First-principles data

With CAM-B3LYP, we obtain for NaCaP (space group P-62m) a computed minimum direct energy gap of 4.906 eV.

Calculations on tetragonal SnMgN$_2$ (space group I-42d) (+2% uniaxial strain along [100], other dimensions held) with DFT-HSE06 yield a computed minimum direct energy gap of 2.078 eV. Measurements on unstrained SnMgN2 (alloy, Fm-3m) find a band gap of 2.3 eV.